Calculations on Al2SeS [R3m] (at 6 GPa) with HSE06@PBE yield a calculated band gap of 1.5 eV.
Calculations on Ti2PbBaO6 [Pmm2] (+3% isotropic strain within the (100) plane) with DFT-HSE06 yield a calculated band gap of 3.7 eV.
With DFT-HSE06, we obtain for sodium lanthanum titanate [Fm-3m] (at 12 GPa) a calculated band gap of 3.4 eV.
Experimentally, B (β-rhombohedral, R-3m) has a band gap of 1.56 eV (from band scheme based on experiment). With PBE0@PBE, we obtain for alpha-boron ([1-100] axis strained by +3%, remaining dimensions unchanged) a calculated band gap of 2.7 eV.
With DFT-r2SCAN, we obtain for AlB5P6 [Cm] a calculated band gap of 1.2 eV.
Calculations on Al3P2As [P-3m1] with r2SCAN+D3(BJ) yield a calculated band gap of 0.0 eV.
With HSE06@PBE, we obtain for GeSi5N8 [Pm] (+1.5% equibiaxial strain in (001), other strain components zero) a calculated band gap of 5.1 eV.
With HSE06@PBE, we obtain for CaHBO3 [P21/c] (+2% biaxial strain in the (001) plane) a calculated band gap of 6.6 eV.
Calculations on CdGeO2 [P4mm] (at 1 GPa) with mBJ yield a calculated band gap of 1.5 eV.
Experiment gives TlBr (Pm-3m) a band gap of 2.68 eV (cubic, 298 K). With DFT-PBE, we obtain for CsCl-type thallium bromide [Pm-3m] a calculated band gap of 2.0 eV.
Calculations on AlY3O6 [R3] (-0.8% isotropic strain within the (0001) plane) with DFT-PBEsol yield a calculated band gap of 4.7 eV.
With DFT-PBE, we obtain for GaAlCdS4 [P2] a calculated band gap of 2.4 eV.
Calculations on Mn2CaO4 [I4_1/a] with DFT-r2SCAN (remark: not the ground state) yield a calculated band gap of 1.7 eV.
Calculations on ZrAlCN [P4/mmm] (-1.5% isotropic strain within the (001) plane) with DFT (LDA) yield a calculated band gap of 0.0 eV.
When HfTiO4 (orthorhombic, Pbcn) is measured, the optical gap is 3.42 eV (nanostructure, nanocrystalline sputtered film, allowed indirect transition, optical transmission). Calculations on HfTiO4 [P-421m] (+0.5% uniaxial strain along [100]) with B3LYP yield a calculated band gap of 4.0 eV.
With DFT-PBEsol, we obtain for a sheet of In6Se5S a calculated band gap of 1.7 eV.
Calculations on Ga3AlP2As2 [Cm] with GW (G₀W₀@PBE) yield a calculated band gap of 1.8 eV.
With AM05, we obtain for Mg3Na2Te4 [P-43m] a calculated band gap of 2.2 eV.
With DFT-PBE, we obtain for La2Ag4TlCd [P4/mmm] (+5.4% shear strain between [001] and [110]) a calculated band gap of 0.0 eV.
Calculations on γ′-Co3Ta (at 5 GPa) with RPBE yield a calculated band gap of 0.0 eV.
Measurements on unstrained CdTe (F-43m) find a band gap of 1.56 eV (bulk). With B3LYP, we obtain for zinc-blende cadmium telluride (-1% isotropic strain within the (110) plane) a calculated band gap of 1.9 eV.
With r2SCAN+D3(BJ), we obtain for Ga3InSe3S [P3m1] (+2% equibiaxial strain in (0001), other strain components zero) a calculated band gap of 0.8 eV.
With HSE06@PBE, we obtain for AlBiLa2O6 [P-6m2] (in the unit cell of La2YAlO6) a calculated band gap of 3.1 eV.
In experiments on SnSSe (alloy, P-3m1), the band gap is 1.59 eV (nanostructure, diffuse reflectance). With PBE0, we obtain for Janus SnSSe [P3m1] a calculated band gap of 2.1 eV.